First-principles data

hexagonal YZrNbB6 (space group P6mm) by r2SCAN => shear modulus μ 219 GPa, tensile modulus 499 GPa
cubic Be4SeO7 (space group F-43m) by r2SCAN => shear modulus μ 132 GPa, tensile modulus 325 GPa
cubic FePt12O16 (space group Fm-3) by r2SCAN+U => shear modulus μ 67 GPa, tensile modulus 184 GPa
cubic Y3Ga3Cr2O12 (space group Ia-3d) by r2SCAN+U => shear modulus μ 89 GPa, tensile modulus 228 GPa
trigonal ScHf3Zr2CuTe2 (space group P3_121) by r2SCAN+rVV10 => shear modulus μ 67 GPa, tensile modulus 170 GPa
monoclinic Be2GeSiP4 (space group Pc) by r2SCAN => shear modulus μ 74 GPa, tensile modulus 175 GPa
orthorhombic KBiF4 (space group Pnma) by r2SCAN => shear modulus μ 20 GPa, tensile modulus 53 GPa
cubic NaLi2Ga (space group Fm-3m) by r2SCAN => shear modulus μ 13 GPa, tensile modulus 33 GPa
orthorhombic K2BaBeI4Br2 (space group Cmc2_1) by r2SCAN => shear modulus μ 5 GPa, tensile modulus 14 GPa
Ba4SrGe2N6 (space group Cc) by r2SCAN => shear modulus μ 29 GPa, tensile modulus 75 GPa
monoclinic MnGeO4 (space group P2/c) by r2SCAN => shear modulus μ 151 GPa, tensile modulus 376 GPa
monoclinic Sc2Si2O7 (space group P2_1/c) by r2SCAN+rVV10 => shear modulus μ 81 GPa, tensile modulus 210 GPa [observed: Sc2Si2O7 (beta (type C), C2/m): Young's modulus 229 GPa (ceramic, 300 K, nanoindentation)]